First-principles data

compound  space group  case  theory  remark  result  lab value
BaAg2  P6/mmm  -  SG4  -  V/N 28.3 Å3/atom  BaAg2 (Imma): volume = 28.16 Å³/atom (diffraction)
Mg3Nb6O11  P-3m1  biaxial ε_∥ = -1.5%, (0001) plane  MGGAC  -  theoretical minimum direct energy gap 1.076 eV  -
ordered Ag5AuIn1.5Ga0.5  Pmmm  -  DFT (PBEsol)  -  V/N 17.4 Å3/atom  -
TaWV2S8  P3m1  -  r2SCAN+D3(BJ)  -  compression modulus 54 GPa  -
AgCuHgGeSe4  Aem2  -  mBEEF  doubtful: it includes the strain energy of another functional's geometry  energy relative to the I-4 ordering 44.83 meV atom⁻¹  -
CeNiSi  P63/mmc  -  HSE06 hybrid DFT  -  theoretical minimum direct energy gap 0.535 eV  -
Sn4H8N2S2  C2/c  -  r2SCAN+rVV10  -  CBM effective mass 0.67 mₑ  -
Ti3V2N4  C2/m  pressurized to 4 GPa  HSE06 hybrid DFT  -  V/N 9.6 Å3/atom  -
Ni4Pd3In3  P2/m  -  MACE-MPA-0 (machine-learned potential)  -  V/N 16.5 Å3/atom  -
MnFe2Sn  P4/mmm  -  DFT (PBEsol)  -  cell parameter a 4.047 Å; unit-cell edge length c 6.221 Å; density 9.303 g/cm³; ⟨d_NN⟩ 2.548 Å  -
strontium arsenide (Sr3As2)  Immm  -  r2SCAN meta-GGA  -  direction-averaged hole mass m_h (harmonic mean) 0.749 mₑ; arithmetic mean of the Voigt and Reuss shear moduli 12.04 GPa; E_Hill 31.54 GPa; E − E(P-3m1) 80.56 meV atom⁻¹; Poisson's ratio ν_H in the Hill approximation 0.309  -
Sn2VSSe5  P3m1  -  rev-vdW-DF2  -  enthalpy of formation -0.43 eV/atom  -
SrSbAsO6  P-31m  -  DFT (PBEsol)  -  CBM effective mass 0.51 mₑ  -
Mo4CuGeC2  P-6m2  keeping the Mo4AuGeC2 lattice  MACE-MPA-0 (machine-learned potential)  -  arithmetic mean of the Voigt and Reuss shear moduli 66.52 GPa; E_Hill 174.3 GPa; elastic tensor component C11 252.5 GPa; elastic tensor component C12 106.6 GPa; elastic tensor component C13 115.8 GPa; elastic tensor component C33 199.8 GPa  -
Pt7Ni  Fm-3m  uniaxially strained by -2% along [111]  EAM (force field)  -  strain energy E_s 4.775 meV atom⁻¹; uniaxial normal stress (compression negative) -5.264 GPa  -
Ag2ScAlSTe3  P1  keeping the Ag2AlGaSTe3 lattice  DFT (PBEsol)  -  direction-averaged hole mass m_h (harmonic mean) 0.677 mₑ  -